1. ordered W0.4Mo0.6N [P-6m2]: DFT-PBEsol energy of formation -0.42 eV per atom
2. PtMnTe4 [P2/m]: DFT (LDA) (remark: not the ground state; doubtful: it includes the strain energy of another functional's geometry) energy of formation -0.18 eV per atom
3. SrCa5P3At3 [Cm], at 6 GPa: DD-r2SCANH theoretical smallest direct gap 2.880 eV
4. Sc2ZrCu3 [P4/mmm]: HSEsol density of states within about 0.2 eV of the Fermi level 0.615 states/eV per atom
5. AgAlSiSe4 [I-4], under uniaxial strain of -1% in the [001] direction: DFT-r2SCAN (remark: without LO-TO splitting) top optical phonon 414 cm⁻¹
6. CaPb2BrCl5 [Cm]: rVV10 bulk modulus 24 GPa
7. Cu3PS4 [P-43m]: PET-OMAD-S (machine-learned potential) volume 16.8 Å³ per atom [experiment: Cu3PS4 (Pmn21): volume = 17.52 Å³/atom (diffraction)]
8. SrO2 [Cmcm], under uniaxial strain of -2% in the [100] direction: r2SCAN+D4 theoretical band gap 3.04 eV
9. CdZn4Se4Te [Imm2], at 0.5 GPa: DFT-HSE06 lattice constant a 4.127 Å, lattice constant b 4.146 Å, lattice constant c 29.39 Å, density 5.400 g/cm³, mean distance to the nearest neighbour 2.510 Å, shortest distance from Se to its first shell of neighbours 2.477 Å
10. LaInSeS [Pm]: DFT-r2SCAN lowest optical phonon at the zone centre (negative if imaginary) 57.42 cm⁻¹
11. ordered MgS0.2Te0.8 [R3m]: DFT-r2SCAN theoretical smallest direct gap 2.488 eV
12. HfZr2O [Cmmm]: AM05 density of states within about 0.2 eV of the Fermi level 0.419 states/eV per atom, mean Fermi velocity 4.362 10⁵ m/s